RhPd (I4_1/amd), under uniaxial strain of +1% in the [001] direction; TM; volume 14.2 A^3/atom
CdSb2 (Pa-3); TPSS; volume 29.0 A^3/atom
Pd2MnGa (Fm-3m); SevenNet-0 (machine-learned potential); volume 14.9 A^3/atom
WAg2Ni2 (C2/m), under biaxial strain of -3% in the (001) plane; DFT-r2SCAN; volume 14.4 A^3/atom
monoclinic NiCo2Se4; BEEF-vdW; volume 16.9 A^3/atom
Ba2IrZnSe6 (Fm-3m); MACE-MPA-0 (machine-learned potential); volume 26.5 A^3/atom
Nb3S5Se (P3m1); r2SCAN+D3(BJ); volume 19.8 A^3/atom
InB3N4 (Imm2); r2SCAN+D3(BJ); volume 11.4 A^3/atom
HfNi2Al5 (I4/mmm), under biaxial strain of -1.5% in the (001) plane; DFT-PBEsol; volume 14.0 A^3/atom
KHS (Pmc2_1); DFT-PBEsol; volume 30.7 A^3/atom
D019 MoIr3; OFR2; volume 14.3 A^3/atom; vs observed: volume 14.29 Å³/atom (diffraction)
MnRuRhGe (F-43m), under biaxial strain of -1% in the (001) plane; DFT-r2SCAN; volume 13.5 A^3/atom